Computed values

| Formula | Space group | Case | measured | Functional | Formation energy [eV atom⁻¹] |
|---|---|---|---|---|---|
| sulvanite-type Cu3NbTe4 | P-43m | - | - | HSE06 | -0.43 |
| tetragonal Rh₃Sn | I4/mmm | - | - | r2SCAN | -0.27 |
| triclinic Lu₂B₄O₈(C₂O₄) | P1̄ | - | - | r2SCAN | -2.52 |
| tetragonal KBrF₄ | I4/mcm | - | formation enthalpy = -967.4 kJ/mol (quoted from Shagalov's 2010 dissertation) | r2SCAN+rVV10 | -1.78 |
| tetragonal BaCu₂O₄ | P4₂/mmc | without spin polarization | - | r2SCAN+rVV10 | -1.33 |
| rhombohedral NaBO₂ | R3̄c | - | formation enthalpy = -977 kJ/mol, or -2.531 eV/atom (298 K) | r2SCAN+rVV10 | -2.46 |
| orthorhombic Li₂Ni₃TiO₆ | Fmmm | - | - | r2SCAN+U | -2.03 |
| monoclinic PrSeS | P2₁/c | - | - | r2SCAN | -1.93 |
| orthorhombic Mg₂RhB₂ | Cmmm | - | - | r2SCAN | -0.24 |
| rhombohedral Cu₂O₃ | R3̄c | - | - | PBE | -0.35 |
| tetragonal Ba₂BiCoO₆ | I4/mmm | - | - | PBE+U | -1.98 |
| orthorhombic FeAlF₅ | Immm | - | - | r2SCAN+U | -3.29 |
| hexagonal SrAuBi | P6₃mc | - | - | PBE | -0.74 |
| tetragonal AcScSb | I4/mmm | - | - | r2SCAN+rVV10 | -0.97 |
| monoclinic LuPS | P2₁/m | - | - | r2SCAN | -1.70 |
| trigonal ordered GaSe₀.₇₅S₀.₂₅ | P3m1 | - | - | r2SCAN | -0.71 |